DFT results

ScGe2SbTe5 in P3m1, trigonal by PBEsol → calculated electronic band gap 0.39 eV
CsLuScCAs in P42mc by PBEsol → electron effective mass m* 2.13 m_e
Y3CF5 in P-62m by r2SCAN → mean atomic volume 14.4 Å3/atom
ordered In0.5Al0.5P in P-4m2, tetragonal, uniaxially strained by -1% along [001] by PBEsol+D3(BJ) → calculated Eg (direct) 1.719 eV [observed: In0.5Al0.5P (alloy, F-43m): smallest direct gap 2.69 eV (film, 5 K)]
HfZrIr6B in P4mm, tetragonal by vdW-DF-cx (remark: doubtful: it includes the strain energy of another functional's geometry) → heat of formation -0.77 eV atom⁻¹
RhCoCu4Al6 in P2/m, monoclinic by PBEsol → mass density 5.945 g/cc, avg. NN distance rNN 2.480 Å, unit-cell edge length a 4.888 Å, lattice constant b 4.703 Å, c-axis lattice parameter 7.024 Å, β angle of the conventional unit cell 91.31 °
Co2NiSi6 in I4/mmm, tetragonal, ε_biax = -0.8% in the (110) plane by GFN1-xTB (tight binding) → mean atomic volume 13.9 Å3/atom
ordered W0.5Mo0.5Si2 in P2, monoclinic, ε_biax = +1% in the (100) plane by PBEsol → d_max from W to its first coordination shell 2.667 Å, perpendicular strain ε⊥ along the (100) normal -0.484 %
Na2H2SbCl in Pm, monoclinic by PET-OMat-S (machine-learned potential) → wavenumber of the lowest-lying optical phonon at the Brillouin zone centre (negative if imaginary) -1352 cm^-1
NaLiTa2O6 in R3 by PBEsol → direction-averaged hole mass mh (harmonic mean) 2.304 m_e
YAl2BSb4 in P3m1 by PET-OMAD-S (machine-learned potential) (remark: without LO-TO splitting) → highest optical phonon frequency at Γ 509 cm^-1
B2 MgAu in Pm-3m, cubic by LDA (remark: without LO-TO splitting) → highest optical phonon frequency at Γ 211 cm^-1
ZrTa2W2Cr in C2/m, monoclinic by PET-OMat-S (machine-learned potential) → wavenumber of the lowest-lying optical phonon at the Brillouin zone centre (negative if imaginary) 85.68 cm^-1
L12 MnNi3 in Pm-3m by PBE → net magnetization 1.21 μB per atom [observed: saturation moment per atom 1.02 μB (Cu3Au type (L1_2))]
Ni in Fm-3m by WC → density of states within about 0.2 eV of the Fermi energy 1.639 states/eV per atom, mean Fermi speed 2.914 10⁵ m/s, spin polarization near EF -79.25 %, maximum local spin moment 0.603 Bohr magnetons [observed: ordered moment 0.6 μB (fcc, for Ni, 0 K, neutron diffraction)]
calcium titanium oxide (CaTiO3) in R3m, rhombohedral by r2SCAN → heat of formation -3.39 eV atom⁻¹ [observed: CaTiO3 (Pnma): formation enthalpy -397.4 kcal/mol]
Nb2TiVO8 in Cm, monoclinic, uniaxially strained by -1.5% along [010] by PBEsol → maximum local spin moment 1.653 Bohr magnetons, strain energy Es 1.755 meV atom⁻¹, longitudinal stress in uniaxial tension (+) or compression (−) -3.450 GPa
BaCaTi2O6 in Fm-3m, cubic, ε_biax = -0.75% in the (111) plane by r2SCAN+SOC → strain energy Es 1.696 meV atom⁻¹, half-trace of the in-plane stress tensor (compression negative) -3.007 GPa
GdScF6 in P-3m1, trigonal by SevenNet-l3i5+D3(BJ) (machine-learned potential) → mean atomic volume 13.9 Å3/atom
SnBiSbTe4, ultrathin sheet, uniaxial strain of +3% in the sheet plane, transverse to the shortest primitive vector by PBE → CBM depth below vacuum 4.55 eV
ordered Ge0.1Si0.9 in R3m, rhombohedral by PBE → heat of formation 0.01 eV atom⁻¹
LaPrCl6 in P-6, hexagonal, ε_biax = +2.4% in the (0001) plane by LDA (VWN) → maximum local spin moment 2.015 Bohr magnetons
InGa3AlSbAs4 in Cm, monoclinic by TPSS (remark: doubtful: it includes the strain energy of another functional's geometry) → heat of formation -0.27 eV atom⁻¹
ZrSi2O6 in C222, orthorhombic, ε_biax = +1.2% in the (001) plane by PBEsol → d_max from O to its first coordination shell 1.627 Å, perpendicular strain ε⊥ along the (001) normal -1.571 %